DFT results

crystal, symmetry, case, method, atomic volume [Å3/atom], measured
Sc2CuGa3, P3m1, -, DFT-r2SCAN, 17.2, -
HfSeH2, R3m, -, DFT-PBEsol, 11.6, -
tetragonal cupric oxide, "P4_2/mmc, #131", uniaxial strain ε = -2.4% along [100], DFT-HSE06, 10.8, unstrained CuO (C2/c): volume 10.13 Å³/atom (diffraction)
tetragonal intermetallic Hf2LiIn, "P4/mmm, #123", -, PET-OMat-S (machine-learned potential), 20.0, -
tetragonal intermetallic Hf2Ni, "I4/mcm, #140", -, DFT-PBEsol, 17.3, volume 17.95 Å³/atom (diffraction)
tetragonal BaMgAsBr, "P4/nmm, #129", ε_biax = -2% in the (110) plane, PET-OMAD-S (machine-learned potential), 27.7, -
cubic intermetallic PdCuAl2, "Fm-3m, #225", -, DFT-PBEsol, 13.5, -
tetragonal gallium aluminum nitride (GaAl3N4), "P-4m2, #115", ε_biax = -2.4% in the (001) plane, DFT-PBEsol, 10.5, -